When a neutral Ni-on-Co antisite (next to 5 Si and 3 Ti) in TiCo2NiSi5 in P3m1 (36-atom cell) is calculated with r2SCAN meta-GGA, the average outward relaxation of the first-neighbor shell around the defect is 0.020 Å and the largest displacement of a host atom is 0.031 Å.

We ran DFT (PBEsol) on a neutral Sr vacancy (site 1 of 2) in Sr2TlInI6 in R3 (30-atom cell, from the pure elements) and found that its formation energy E_f is 4.4 eV.

We ran r2SCAN+SOC on monoclinic Pd₄Cu₃In₂ in C2/m and found that its electronic density of states near the Fermi level (within about 0.2 eV) is 0.344 states/eV per atom.

When the (110) surface plane of orthorhombic MnGaB in Cmmm (5.5 Å film) is calculated with HSE06 hybrid DFT, the maximum spin magnetic moment on a single atom is 3.462 Bohr magnetons.

We ran HSE06 hybrid DFT on sulfur on the oxygen site (S_O) in cubic Ba₂IrZnO₆ in Fm-3m (16.7% S) (remark: not the ground state) and found that its calculated maximum bandgap in the neighbourhood of the Fermi energy is 1.597 eV, its calculated HOMO-LUMO gap is 1.597 eV, its total spin moment per cell is 3 Bohr magnetons and its maximum spin magnetic moment on a single atom is 1.189 Bohr magnetons.

When tetragonal TmNi₂P₂ in I4/mmm is calculated with r2SCAN meta-GGA, the electronic density of states near the Fermi level (within about 0.2 eV) is 0.862 states/eV per atom, the spin polarisation near the Fermi level is -58.74 % and the maximum spin magnetic moment on a single atom is 1.570 Bohr magnetons.

When the (11-20) surface plane of trigonal AlSiCN in P3m1 (10.8 Å film) is calculated with DFT (PBEsol), the ionisation energy is 5.3 eV.

When a neutral sulfur vacancy (V_S) in a sheet of NiTeS (36-atom cell) is calculated with DFT (PBEsol) (remark: doubtful), the work function is 4.4 eV.

When the (100) surface plane of tetragonal RbMoPO₅Cl in P4/nmm (6.5 Å film) is calculated with DFT (PBEsol), the maximum spin magnetic moment on a single atom is 0.371 Bohr magnetons.

We ran DFT-LDA on platinum on the palladium site (Pt_Pd) in cubic Ti₆PdAu in Pm-3 (1 in 4) and found that its electronic density of states near the Fermi level (within about 0.4 eV) is 1.256 states/eV per atom.

When YSc3AlN5 in Imm2 is calculated with HSE06 hybrid DFT, the calculated Eg is 1.3 eV.

When orthorhombic ordered MgS₀.₅Se₀.₅ in Pmmn is calculated with DFT-LDA, the calculated Eg is 1.8 eV.

We ran WC on the (010) surface plane of orthorhombic TaMn₂Co₃ in Cmmm (18.5 Å film) and found that its total magnetic moment per atom is 1.5 μ_B/atom.

When platinum on the rhodium site (Pt_Rh) in cubic RhZn₇ in Fm-3m (1 in 4) is calculated with r2SCAN meta-GGA, the unit cell dimension a is 7.610 Å, the average of the 12 shortest interatomic distances from the doping site is 2.706 Å and the relative change in volume per atom is 0.477 %.

We ran DFT (PBEsol) on nitrogen on the carbon site (N_C) in trigonal Mo₂PtC in P-3m1 (1 in 9) and found that its energy of substitution is -0.5 eV.

We ran MS-PBEl on A15 Nb₃Ge and found that its electronic density of states near the Fermi level (within about 0.4 eV) is 1.068 states/eV per atom.

We ran DFT (PBEsol) on weberite-type La₃NbO₇ in Pnma and found that its unit cell dimension a is 7.709 Å, its cell parameter along the b axis is 11.08 Å and its unit-cell parameter c is 7.622 Å. Experiment gives it a = 7.747, b = 11.149, c = 7.611 Å (diffraction, on the paper's own axes).

When the (110) surface plane of tetragonal ZrPdIn₂ in P4/mmm (4.5 Å film) is calculated with r2SCAN meta-GGA, the work function is 4.2 eV.

We ran SG4 on trigonal Cu₆HfZr₂As₆ in P-31m and found that its electronic density of states near the Fermi level (within about 0.4 eV) is 0.215 states/eV per atom.

We ran DFT (PBEsol) on N substituting for O (site 2 of 3) in LiLa2MoO6 in P21/c (1 in 24) and found that its total spin moment per cell is 3 Bohr magnetons and its maximum spin magnetic moment on a single atom is 0.493 Bohr magnetons.

When Ti2Si in P31m is calculated with r2SCAN meta-GGA, the electronic density of states near the Fermi level (within about 0.4 eV) is 0.633 states/eV per atom.

We ran HSE06 hybrid DFT on the (100) surface plane of tetragonal ordered PbSe₀.₅Te₀.₅ in I4₁/amd (12.6 Å film) and found that its surface energy is 0.1 J m⁻².

We ran DFT (PBEsol) on the (010) surface of HfPdSb in Pnma (10.9 Å film) and found that its surface energy is 1.3 J m⁻².

We ran r2SCAN meta-GGA on the (001) surface plane of monoclinic FeNb₂O₆ in C2/m (11.9 Å film) and found that its maximum spin magnetic moment on a single atom is 3.444 Bohr magnetons.

We ran r2SCAN meta-GGA on nitrogen on the carbon site (N_C) (site 5 of 6) in trigonal Ta₂TiSi₃C₆ in P3m1 (1 in 18) and found that its energy of substitution is -1.6 eV.

When chromium on the titanium site (Cr_Ti) in NiAs-type TiSe (1 in 18) is calculated with optB86b-vdW (remark: doubtful: the result may owe much to the strain of another method's geometry), the electronic density of states near the Fermi level (within about 0.4 eV) is 0.921 states/eV per atom, the spin polarisation near the Fermi level is -0.27 %, the total spin moment per cell is 0.378 Bohr magnetons and the maximum spin magnetic moment on a single atom is 3.427 Bohr magnetons.

We ran r2SCAN meta-GGA on monoclinic AlB₆N₇ in C2 and found that its unit cell dimension a is 8.299 Å, its cell parameter along the b axis is 3.733 Å and its unit-cell parameter c is 5.903 Å.

We ran SevenNet-0 (machine-learned potential) on SrNiCu2Ga4 in R-3m (remark: without LO-TO splitting) and found that its top zone-centre optical mode is 215 cm-1.

We ran HSE06 hybrid DFT on a substitutional K impurity at the Rb site in AlRbCs$_2$Cl$_6$ in #225 (1/4 substitution) and found that its energy of substitution is -0.1 eV.

When the (11-20) surface of RaPbTeO6 in P312 (11.0 Å film) is calculated with HSE06 hybrid DFT, the mean distance to the closest neighbouring atom is 2.008 Å, the slab thickness d between the centres of the outermost atoms is 10.41 Å and the minimum nearest-neighbour distance is 1.795 Å.

When gallium on the tin site (Ga_Sn) in trigonal Sc₆PtSn₂ in P31m (1 in 12) is calculated with DFT (PBEsol), the energy of substitution is 0.5 eV.

We ran DFT (PBEsol) on the (110) surface of TaCu2Al in P4/mmm (6.1 Å film) (remark: doubtful) and found that its electronic density of states near the Fermi level (within about 0.2 eV) is 0.647 states/eV per atom.